Calculations on AlB$_{3}$N$_{4}$ (Pm, monoclinic) (+2% uniaxial strain along [100]) with GLLB-SC (remark: doubtful) yield a conduction-band effective mass of 0.60 m_e. Calculations on HgAl2Te4 (I-4) (at 1 GPa) with MACE-MPA-0 (machine-learned potential) yield a volume of 33 Å^3/atom. Calculations on GeSiO$_{4}$ (Cmmm, orthorhombic) (+1.12% shear strain between [001] and [100]) with GGA-PBEsol (remark: without LO-TO splitting) yield a highest-frequency Γ mode without LO–TO splitting of 871 1/cm. With r²SCAN, we obtain for Li$_{2}$InPb (Fm$\bar{3}$m, cubic) a volume of 21 Å^3/atom. With PET-OMAD-S (machine-learned potential), we obtain for orthorhombic PdSi (+1.5% biaxial strain in the (001) plane) a volume of 15 Å^3/atom. Measurements on unstrained PdSi (Pnma) find a volume of 14.51 Å³/atom (diffraction). With LDA, we obtain for Pd$_{3}$TeSe$_{5}$ (P31m, trigonal) a DOS within ~0.2 eV of E$_{F}$ of 0.401 states/eV per atom. Calculations on CdGa$_{2}$O$_{4}$ (Cc, monoclinic) (on the lattice of PbGa2O4) with GGA-PBEsol yield an average nearest-neighbour interatomic distance of 1.897 angstrom and an average distance from the Cd site to its 5 nearest neighbors of 2.418 angstrom. Calculations on Al$_{4}$P$_{2}$AsSb (Pmm2, orthorhombic) (at 3 GPa) with GGA-PBE yield a calculated energy band gap of 0.5 eV. Calculations on Sr3HfZr2O9 (Cmmm) with r²SCAN yield a volumetric mass density of 6.008 g/cm³, an average nearest-neighbour interatomic distance of 2.226 angstrom, a length of lattice vector a of 5.849 angstrom, a b of 17.55 angstrom, a unit-cell edge length c of 4.135 angstrom and an average distance from the Zr site to its 6 nearest neighbors of 2.074 angstrom. Calculations on a 2D slab of WReS$_{4}$ with GGA-PBEsol yield a DOS within ~0.2 eV of E$_{F}$ of 0.528 states/eV per atom. With GGA-PBEsol, we obtain for Li$_{2}$CdSiO$_{4}$ (C2/m, monoclinic) (-1.2% biaxial strain in the (001) plane) a length of lattice vector a of 9.557 angstrom, a b of 2.793 angstrom, a unit-cell edge length c of 5.719 angstrom, a volumetric mass density of 4.774 g/cm³, an average nearest-neighbour interatomic distance of 1.895 angstrom and a shortest Si nearest-neighbour distance of 1.769 angstrom. Calculations on SrCaMn$_{2}$Bi$_{4}$ (P4mm, tetragonal) (-1.2% uniaxial strain along [100]) with GGA-PBEsol (remark: not the ground state) yield a volume of 27 Å^3/atom.